How well do first-principles methods describe Co2GeO4 (Fd-3m)?

### Band gap
| source | value | notes |
|---|---|---|
| experiment | 3.16 eV | diffuse reflectance |
| r²SCAN+U | 2.32 eV | calculated |
| DFT-HSE06 | 3.10 eV | calculated |
| DFT-PBEsol | 0.00 eV | calculated |
| DFT-r2SCAN | 0.56 eV | calculated |
| DFT-PBE | 0.00 eV | calculated |
| WC | 0.00 eV | calculated |
| r²SCAN+U+rVV10 | 2.30 eV | calculated |

### Lattice constant a
| source | value | notes |
|---|---|---|
| experiment | 8.318 Å | spinel, normal spinel |
| DFT-r2SCAN | 8.273 Å | calculated |

### Bulk modulus
| source | value | notes |
|---|---|---|
| experiment | 192 GPa | - |
| r²SCAN+U | 196 GPa | calculated |